First-principles data

Compound, Symmetry, Case, Method, Remark, Result, lab value
trigonal Pb4Hg2S5Se, P3m1, -, DFT (PBEsol), doubtful: the gap is so narrow that the bands may be inverted, hole effective mass (harmonic mean over directions) 0.791 m_0, -
cubic Rb2SeCl6, Fm-3m, -, DFT (r2SCAN), -, hole effective mass (harmonic mean over directions) 2.148 m_0; Hill-averaged shear modulus GH 8.77 GPa; VRH Young's modulus 22.11 GPa; elastic modulus C11 24.14 GPa; elastic modulus C12 11.05 GPa, -
cubic Nb6NiAu, Pm-3, -, DFT (PBEsol), -, cell volume per atom 16.7 Å³/atom, -
CrB-type ZrSi, -, +2.25% uniaxial strain along [100], DFT (PBEsol), -, theoretical band gap 0.00 eV, "unstrained ZrSi (phase not stated): band gap = 0 eV (metallic, no gap)"
trigonal BaSrZn6In, P-3m1, P-3m1 order with 0% unlike pairs, BLYP, doubtful: it includes the strain energy of another functional's geometry, total-energy difference E − E(ordered P3m1) -3.160 meV atom⁻¹, -
HfZrSe10, Amm2, -2.4% biaxial strain in the (001) plane, rVV10, -, cell volume per atom 26.0 Å³/atom, -
monoclinic FeCo2S4, C2/m, -, DFT (r2SCAN), doubtful: it relaxed to a cell whose proportions differ from the given one's by over 8%, B0 58 GPa, -
Rb2NaNF6, Fm-3m, -, DFT (PBEsol), doubtful, hole effective mass (harmonic mean over directions) 6.596 m_0, -
cubic UAuCu4, F-43m, -, DFT-LDA, -, total magnetic moment per atom 0.20 μB per atom, -
Fr2ZnCdAs2, P-6m2, +1% biaxial strain in the (0001) plane, hybrid DFT (HSE06), -, cell volume per atom 35.1 Å³/atom, -
Fe2S3N, Pm, -, DFT (PBEsol), -, total magnetic moment per atom 0.13 μB per atom, -
orthorhombic Zn3Ge, Immm, -, DFT (r2SCAN), -, mass per unit volume 6.882 g cm⁻³; mean NN distance 2.497 Å; a 4.995 Å; unit-cell parameter b 5.095 Å; length of lattice vector c 5.096 Å; mean distance d_avg of the 12 nearest atoms from the Zn site 2.908 Å, -
monoclinic C8H20AuF6N4P, C2/m, at 4 GPa, HSE06+D3, -, a 11.88 Å; unit-cell parameter b 6.533 Å; length of lattice vector c 8.172 Å; mass per unit volume 2.718 g cm⁻³; mean NN distance 1.216 Å; minimum distance from Au to its nearest neighbors 2.037 Å, "C8H20AuF6N4P (C2/m): a = 12.255, b = 7.216, c = 8.599 Å (single crystal, 90 K, single-crystal X-ray diffraction, on the paper's own axes)"
cubic MnNi7, Fm-3m, at 4 GPa, DFT-LDA, -, DOS near EF (about ±0.2 eV) 1.480 states/eV per atom; spin polarization ratio near the Fermi energy -38.41 %; maximum site-projected spin moment 2.784 μB, -
CoGeO3, R32, no spin, rSCAN, -, DOS near EF (about ±0.4 eV) 0.739 states/eV per atom, -
tetragonal SiSeS, P-4m2, on the lattice of GeSeS, rev-vdW-DF2, -, B0 26 GPa, -